Simulation summary

- 2H-tungsten ditelluride, uniaxial [11-20] strain of -0.75%: r2SCAN+rVV10 mean transverse strain 0.152 %
- 1T-titanium disulfide in P-3m1: r2SCAN+D3(BJ) bulk modulus 44 GPa [experimental value: bulk modulus = 45.9 GPa]
- VMoNi₄ in Pmmn: DFT-LDA formation energy -0.21 eV per atom
- CSe2 in Cmce, at 4 GPa: HISS (remark: doubtful) hole mass (harmonic mean over directions) 0.394 m_e
- NaCd₂GaO₄ in I-42m: DFT-LDA formation energy -1.61 eV per atom
- CFN in I4mm: revM06 theoretical band gap 9.41 eV
- rhombohedral graphite (C) in R-3m, at 4 GPa: vdW-DF-cx volume 8.1 Å³ per atom [experimental value: C (R-3m) at ambient pressure: volume = 8.74 Å³/atom (diffraction)]
- Co₆Mn₅Fe in C2/m: hybrid DFT (HSE06) (remark: doubtful: it relaxed to a cell whose proportions differ from the given one's by over 8%) density of states within about 0.4 eV of the Fermi level 0.225 states/eV per atom, spin polarisation near the Fermi level -0.35 %, largest spin moment on one atom 4.086 μB
- VFeRhPt in Pmmm, at 12 GPa: DFT (PBEsol) (remark: doubtful) orbital moment of the most magnetic element 0.056 μB
- ZrNb₃AlN₅ in Imm2: WC (remark: doubtful: it includes the strain energy of another functional's geometry) formation energy -1.50 eV per atom
- alpha-Ti₃C₂Si: rSCAN density of states within about 0.4 eV of the Fermi level 0.303 states/eV per atom
- Bi₂Si₃O₉ in P6₃/m, under an applied pressure of 4 GPa: DFT (PBEsol) theoretical smallest direct gap 3.421 eV
- Fe₆PtPdNi₂ in P4mm: MACE-MPA-0 (machine-learned potential) formation energy -0.03 eV per atom
- ZrGe₂O₆ in P-31m: DFT (r2SCAN) formation energy -2.49 eV per atom
- Fe₅Pt₄Co in P4/mmm: PET-OMat-S (machine-learned potential) (remark: without LO-TO splitting) highest zone-center phonon frequency 250 cm⁻¹
- Ba₂HgSbBi in Cmc2₁, +0.75% (001) biaxial strain: DFT (r2SCAN) energy relative to the unstrained cell 0.629 meV/atom, mean in-plane stress, positive in tension 0.383 GPa
- TaMo2N3 in R32: DFT (PBEsol) elastic constant C33 781.0 GPa, elastic constant C44 164.4 GPa, Poisson's ratio (Hill average) 0.270, longitudinal speed of sound in a polycrystal 7.515 km/s, transverse speed of sound in a polycrystal 4.218 km/s, elastic Debye temperature 645.4 K
- HfPtS₃Te in P3m1: r2SCAN+rVV10 volume 22.9 Å³ per atom
- Mg₄ZnGa in P4/mmm, +3% uniaxial deformation along [100], cell otherwise fixed: DFT (PBEsol) density of states within about 0.2 eV of the Fermi level 0.400 states/eV per atom, uniaxial stress, positive in tension 1.878 GPa
- Mg₂Co₂Ga₃ in C2/m: PET-OMat-S (machine-learned potential) lowest optical phonon at the zone centre (negative if imaginary) 93.94 cm⁻¹
- K₂PdH₆ in Fm-3m: DFT (PBEsol) lowest optical phonon at the zone centre (negative if imaginary) 114.7 cm⁻¹, mean electronic relative permittivity 2.947, long-wavelength refractive index (mean over directions) 1.717, birefringence (extraordinary less ordinary index) 0.000
- Mn3Si in Fm-3m: MS-PBEl net magnetic moment 0.75 μB per atom
- AlYCu2 in Fm-3m: DFT (PBEsol) density 6.215 g/cm³, mean distance to the nearest neighbour 2.763 Å, lattice constant a 6.380 Å, mean distance from the Cu site to its 8 nearest neighbours 2.763 Å
- KAg₂PS₄ in I-42m: DFT (PBEsol) lowest optical phonon at the zone centre (negative if imaginary) 25.56 cm⁻¹, mean electronic relative permittivity 6.274, long-wavelength refractive index (mean over directions) 2.505
- Pd6CuAuIn2 in P-1, +1.6% biaxial strain in the (001) plane: hybrid DFT (HSE06) density of states within about 0.4 eV of the Fermi level 0.282 states/eV per atom, energy relative to the unstrained cell 6.375 meV/atom, mean in-plane stress, positive in tension 3.780 GPa
- RhGa₂ in P4/mmm: DFT (r2SCAN) density of states within about 0.2 eV of the Fermi level 0.432 states/eV per atom, mean Fermi velocity 7.182 10⁵ m/s
- rhodium in R-3m, under an applied pressure of 4.5 GPa: DFT (r2SCAN) density of states within about 0.2 eV of the Fermi level 1.452 states/eV per atom, mean Fermi velocity 4.186 10⁵ m/s
- ScHfCu₄Ga₂ in P4/mmm: rMS-RPBEl density of states within about 0.2 eV of the Fermi level 0.579 states/eV per atom
- CuMn₂IO₆ in R3: CHGNet 0.3.0 (machine-learned potential) (remark: without LO-TO splitting) highest zone-center phonon frequency 500 cm⁻¹
- Hg3ZnS4 in Amm2: DFT (PBEsol) volume 23.8 Å³ per atom
- Pt2Al3 in P-3m1, -1.2% uniaxial strain along [0001]: DFT (PBEsol) volume 15.8 Å³ per atom
- In₂NP in R3m, under an applied pressure of 8 GPa: DFT (r2SCAN) lattice constant a 3.735 Å, lattice constant c 18.78 Å, density 6.030 g/cm³, mean distance to the nearest neighbour 2.227 Å, mean distance from the In site to its first shell of neighbours 2.206 Å